Simulation summary

| Compound | Space group | Case | Functional | Result | experimental value |
|---|---|---|---|---|---|
| Cs2SrMnI6 | Fm-3m | - | PBEsol | volume 43 Å³ per atom | - |
| tetragonal AgGaS₂ | - | uniaxial [001] strain of +0.75% | r2SCAN | lowest optical phonon at the zone centre (negative if imaginary) 34.92 cm⁻¹; mean electronic relative permittivity 6.251; long-wavelength refractive index (mean over directions) 2.500 | unstrained AgGaS2 (I-42d): electronic permittivity 5.7 (optical reflectivity); unstrained AgGaS2 (chalcopyrite, I-42d): refractive index 2.4 |
| rhombohedral ordered AlAs₀.₂Sb₀.₈ | R3m | - | PET-OMAD-S (machine-learned potential) | lowest optical phonon at the zone centre (negative if imaginary) 38.49 cm⁻¹; mean lattice thermal conductivity at 300 K 25.27 W/(m K); lattice thermal conductivity across the c axis at 300 K 27.38 W/(m K); mean lattice thermal conductivity at 300 K with a single isotope of each element 25.63 W/(m K) | - |
| CuBS2 | I-42d | +0.5% uniaxial strain along [110] | r2SCAN | volume 14 Å³ per atom | - |